{"compound": "MnSn₂", "space_group": "I4/mcm", "method": "PBEsol", "atomic volume [Å³ per atom]": 19, "experiment": "volume = 19.94 Å³/atom (157 K, diffraction)"}